Simulation summary

Formula; Symmetry; System; experiment; Method; Remark; Result
ZrAu2; I4/mmm; -; -; PBE+D3; -; spin moment of Zr 0.00 μB
Ba3V2O8; R-3m; on the r2SCAN structure; band gap = 3.57 eV (powder, UV-vis diffuse reflectance); HSE06 with spin-orbit coupling; -; calculated band gap 5.37 eV
fluorite-type AuGa2; -; -; volume = 18.57 Å³/atom (diffraction); rVV10; -; volume 20.9 Å³ per atom
Sc2Co; I4/mcm; -; formation enthalpy = -80.2 kJ/mol, or -0.277 eV per atom (give or take 0.02, by direct synthesis calorimetry); BEEF-vdW, with its ensemble's spread; -; formation energy -0.24 eV per atom
zinc-blende aluminum nitride; -; -; a = 4.38 Å (zincblende, 298 K); OFR2; -; lattice constant a 4.380 Å
YbVO4; I41/amd; -; -; MS2; -; net magnetic moment 0.17 μB per atom
potassium metasilicate; P21/c; -; -; DFT-LDA; -; "lattice constant a 6.132 Å; lattice constant b 12.492 Å; lattice constant c 15.403 Å; cell angle β 107.17 degrees"
zinc telluride; -; -; highest zone-centre phonon = 177 cm⁻¹ (zinc blende, single crystal, 300 K, off-resonance Raman); vdW-DF-cx; without LO-TO splitting; highest zone-center phonon frequency 179 cm⁻¹